| compound | symmetry | system | method | remark | result | observed |
|---|---|---|---|---|---|---|
| K4CdAsP | P21/m | - | r²SCAN | - | volume 37.3 Å³ per atom | - |
| ordered Hg0.5Cd0.5O | C2/m, monoclinic | - | HSE | - | theoretical band gap 1.96 eV | - |
| BeSiO3 | C2/m, monoclinic | - | r²SCAN | - | bulk modulus 230 GPa | - |
| CuCoF3 | P-1 | - | r2SCAN+U | - | net magnetic moment 0.00 μB per atom | - |
| Mn2Co3Ga | R-3m | - | r²SCAN | - | density 7.66 g/cm³; energy above competing phases 42 meV/atom; cohesive energy 4.08 eV/atom; states at Fermi level 0.40 per eV per atom | - |
| TbInSb2 | P4/mmm, tetragonal | - | r2SCAN+rVV10 | - | density 7.31 g/cm³; energy above competing phases 181 meV/atom; states at Fermi level 0.48 per eV per atom | - |
| dibismuth tetroxide | C2/c, monoclinic | - | QSGW with the vertex | - | band gap by QSGW with the vertex 2.76 eV; least direct gap by QSGW with the vertex 2.97 eV | optical gap = 2.0 eV (at an unstated temperature), band gap = 2.0 eV (powder) |
| Nb6NiCu | Pm-3, cubic | - | r²SCAN | - | volume 16.4 Å³ per atom | - |
| Mg3TiO4 | P-3m1, trigonal | - | r2SCAN+U | the magnetic order is undecided | net magnetic moment 0.08 μB per atom | - |
| Ca2MnAl3 | P6_3/mmc, hexagonal | - | r²SCAN | - | volume 21.0 Å³ per atom | - |
| ZrTiCr2Ge2 | P2_1/m, monoclinic | double counting: fixed, bands: r2scan, kelvin: 600 | r2SCAN+DMFT at 600 K with a fixed double counting | - | magnetic ions' share of the states at the poorer edge of the gap by DMFT, taken as 0 if there is no gap or a wide band sets it 0.00 % | - |
| Ag3ScZrTe5 | P21/m | - | r2SCAN+rVV10 | - | formation energy -0.69 eV per atom | - |
| LaBiPdS5 | Pca21 | - | r2SCAN+rVV10 | - | formation energy -1.03 eV per atom | - |
| CsTlCrGeBr6 | F-43m, cubic | - | r2SCAN+rVV10 | the magnetic order is undecided | net magnetic moment 0.40 μB per atom | - |
| Zr3O(211) surface | Imma, orthorhombic | - | r²SCAN | - | surface energy 1.91 J/m² | - |
| YInW2N6 | P2_1/c, monoclinic | spin-restricted | r²SCAN | - | density 7.44 g/cm³; cohesive energy 5.80 eV/atom | - |
| C21N | P-1 | - | r²SCAN | - | volume 9.1 Å³ per atom | - |
| Co4Ni | R-3m, rhombohedral | - | r²SCAN | - | bulk modulus 223 GPa | - |
| B6Sb | R-3m, rhombohedral | - | r2SCAN+rVV10 | - | theoretical band gap 2.31 eV | - |
| CdAlGeAs3 | P2221 | - | r2SCAN+rVV10 | - | density 5.00 g/cm³; energy above competing phases 12 meV/atom; cohesive energy 3.33 eV/atom | - |
| TiRuS3 | R-3, rhombohedral | - | r2SCAN+rVV10 | - | density 4.95 g/cm³; energy above competing phases 25 meV/atom; cohesive energy 5.31 eV/atom | - |
| Co2Si3O8 | I2_12_12_1, orthorhombic | - | r²SCAN | - | net magnetic moment 0.00 μB per atom | - |
| MoCr2Al8 | C2/m, monoclinic | spin-restricted | r²SCAN | - | bulk modulus 146 GPa | - |
| Mn2RhIr | P4/mmm, tetragonal | - | r²SCAN | - | largest atomic moment 3.54 μB; magnetisation 0.00 T; size of the spin polarisation at Fermi level 0.00 %; lead of parallel spins over the best other order -73 meV per magnetic atom | - |
| Cu3GaO3 | P1, triclinic | - | r²SCAN | - | formation energy -1.03 eV per atom | - |
| Ta2MoN | P21/c | - | r²SCAN | - | density 14.04 g/cm³; energy above competing phases 74 meV/atom; cohesive energy 7.30 eV/atom; states at Fermi level 0.43 per eV per atom | - |
| manganous bromide | R-3, rhombohedral | - | r2SCAN+U+rVV10 | the magnetic order is undecided | largest atomic moment 4.54 μB; magnetisation 0.24 T; lead of parallel spins over the best other order -12 meV per magnetic atom | MnBr2 (CdI2 type, P-3m1): ordered moment = 5 μB (for Mn) |
| TiCF7 | P1, triclinic | - | r2SCAN+U+rVV10 | - | volume 12.8 Å³ per atom | - |
| Y3Ni6N | C2/m | - | r²SCAN | - | density 7.02 g/cm³; energy above competing phases 90 meV/atom; cohesive energy 5.09 eV/atom; states at Fermi level 0.64 per eV per atom | - |
| Cd3BeTe4 | Pmn2_1, orthorhombic | - | HSE | - | formation energy -0.55 eV per atom | - |
| MnCoAsF | P2_1/c, monoclinic | - | r2SCAN+rVV10 | - | volume 14.1 Å³ per atom | - |
| Nb2Cr4C3 | Pnma, orthorhombic | spin-restricted | r²SCAN | - | volume 11.0 Å³ per atom | - |